DFT results

## InGa3Al2N6 (Cm), -1% uniaxial strain along [010]
r²SCAN results
calculated minimum vertical band gap: 2.219 eV

## Au₂In₂O₃S₃ (C2, No. 5)
r²SCAN results
calculated minimum vertical band gap: 1.234 eV

## AlBN₂ (P-6m2, No. 187), lattice parameters set to GaBN₂ values
LDA results
calculated minimum vertical band gap: 2.208 eV

## In3AlP4 (Cm), on the lattice of Ga3AlP4
HSE06@PBE results
calculated minimum vertical band gap: 2.397 eV
measured: In3AlP4 (alloy, P63mc): band gap = 2.05 eV (nanostructure, 300 K, cathodoluminescence)